cubic caesium [Im-3m]
functional: RPBE
lattice parameter a: 6.413 Å
expt.: a = 6.045 Å (bcc, probably low temperature)

trigonal CaZn<sub>2</sub>P<sub>2</sub> [P-3m1]
functional: BEEF-vdW
lattice parameter a: 4.063 Å
lattice parameter c: 6.864 Å
expt.: a = 4.038, c = 6.836 Å (trigonal P-3m1 Zintl phase, powder X-ray diffraction refinement)

orthorhombic lanthanum orthoferrite
functional: optB88-vdW
lattice parameter a: 5.463 Å
b lattice parameter: 7.729 Å
lattice parameter c: 5.500 Å
expt.: a = 3.92 Å (perovskite, on the paper's own axes)

zircon-type terbium orthovanadate
functional: AM05
lattice parameter a: 7.157 Å
lattice parameter c: 6.252 Å
expt.: a = 7.177, c = 6.329 Å

argyrodite-type Ag<sub>7</sub>AsS<sub>6</sub>
functional: MS2
lattice parameter a: 10.432 Å
expt.: a = 10.475 Å (diffraction)

β-NaFeO2-type lithium gallium sulfide
functional: LDA
lattice parameter a: 6.428 Å
b lattice parameter: 7.714 Å
lattice parameter c: 6.136 Å
expt.: a = 6.516, b = 7.864, c = 6.221 Å (powder X-ray diffraction, on the paper's own axes)

monoclinic KCu<sub>3</sub>S<sub>2</sub> [C2/m]
functional: BLYP
remark: it relaxed far from the starting structure
lattice parameter a: 15.267 Å
b lattice parameter: 4.011 Å
lattice parameter c: 9.384 Å
β angle: 120.60 °
expt.: a = 14.773, b = 3.946, c = 8.182 Å (single crystal, X-ray diffraction, on the paper's own axes)

dolomite CaMg(CO3)2 [R-3]
functional: vdW-DF2
lattice parameter a: 4.886 Å
lattice parameter c: 16.220 Å
expt.: a = 4.803, c = 15.984 Å (dolomite)

marcasite-type osmium diantimonide
functional: r²SCAN
lattice parameter a: 5.969 Å
b lattice parameter: 6.727 Å
lattice parameter c: 3.244 Å
expt.: a = 5.941, b = 6.687, c = 3.211 Å (diffraction, on the paper's own axes)

NaSi3BO8 [P-1]
functional: r²SCANh
lattice parameter a: 6.803 Å
b lattice parameter: 7.180 Å
lattice parameter c: 7.426 Å
unit-cell parameter α: 115.38 °
β angle: 100.66 °
interaxial angle gamma: 107.05 °
expt.: a = 7.839, b = 12.373, c = 6.807 Å (triclinic feldspar, B ordered in T1o, single crystal, 300 K, C-1 setting, single-crystal X-ray diffraction, on the paper's own axes)

molybdite (molybdic oxide)
functional: PBE0
remark: it relaxed far from the starting structure
lattice parameter a: 16.380 Å
b lattice parameter: 3.653 Å
lattice parameter c: 3.910 Å
expt.: a = 13.86, b = 3.697, c = 3.962 Å (diffraction, on the paper's own axes)

α-hexaboron monoxide
functional: r²SCAN
lattice parameter a: 5.373 Å
lattice parameter c: 12.276 Å
expt.: a = 5.367, c = 12.325 Å

CaSnSiO5 [C2/c]
functional: vdW-DF2
lattice parameter a: 6.845 Å
b lattice parameter: 9.109 Å
lattice parameter c: 7.318 Å
β angle: 113.57 °
expt.: a = 6.668 Å (X-ray diffraction, on the paper's own axes)

hexagonal perovskite Ba<sub>5</sub>Nb<sub>4</sub>O<sub>15</sub>
functional: revPBE
lattice parameter a: 5.888 Å
lattice parameter c: 12.033 Å
expt.: a = 5.788, c = 11.778 Å (5H)

Co2FeSi [Fm-3m]
functional: PBE0
lattice parameter a: 5.612 Å
expt.: a = 5.64 Å (298 K)

BiMnO3 [C2/c]
functional: r²SCAN
lattice parameter a: 9.590 Å
b lattice parameter: 5.534 Å
lattice parameter c: 9.670 Å
β angle: 108.15 °
expt.: a = 9.569, b = 5.602, c = 9.879 Å (single crystal, 4.8 K, single-crystal X-ray diffraction, on the paper's own axes)

chromium germanium carbide MAX phase
functional: PBEsol
lattice parameter a: 2.905 Å
lattice parameter c: 11.881 Å
expt.: a = 2.95, c = 12.08 Å (MAX phase)

Pb3Bi2S6 [Cmcm]
functional: MS2
lattice parameter a: 4.083 Å
b lattice parameter: 13.400 Å
lattice parameter c: 20.706 Å
expt.: a = 4.09, b = 13.58, c = 20.51 Å (diffraction, on the paper's own axes)

monoclinic caesium bismuth telluride [C2/m]
functional: B3LYP
remark: it relaxed far from the starting structure
lattice parameter a: 54.090 Å
b lattice parameter: 4.513 Å
lattice parameter c: 15.242 Å
β angle: 97.08 °
expt.: a = 51.92, b = 4.402, c = 14.512 Å (single crystal, 293 K, single-crystal X-ray diffraction, on the paper's own axes)

alpha-disodium tetraborate [P-1]
functional: HSE06
lattice parameter a: 6.554 Å
b lattice parameter: 8.697 Å
lattice parameter c: 10.533 Å
unit-cell parameter α: 93.18 °
β angle: 94.45 °
interaxial angle gamma: 90.75 °

calcium metagermanate perovskite [Pnma]
functional: vdW-DF3-opt2
lattice parameter a: 5.327 Å
b lattice parameter: 7.482 Å
lattice parameter c: 5.281 Å
expt.: a = 5.27 Å (single crystal, 295 K, single-crystal XRD, on the paper's own axes)

CsTmZnTe3 [Cmcm]
functional: PBEsol
lattice parameter a: 4.312 Å
b lattice parameter: 16.784 Å
lattice parameter c: 11.394 Å
expt.: a = 4.347, b = 16.712, c = 11.516 Å (153 K, diffraction, on the paper's own axes)

honeycomb sodium iridate
functional: r²SCAN+rVV10
lattice parameter a: 5.454 Å
b lattice parameter: 9.425 Å
lattice parameter c: 5.509 Å
β angle: 109.63 °
expt.: a = 5.43, b = 9.4, c = 5.61 Å (single crystal, single-crystal XRD, on the paper's own axes)

cubic trihafnium tetranitride
functional: optB88-vdW
lattice parameter a: 6.718 Å
expt.: a = 6.701 Å (powder X-ray diffraction)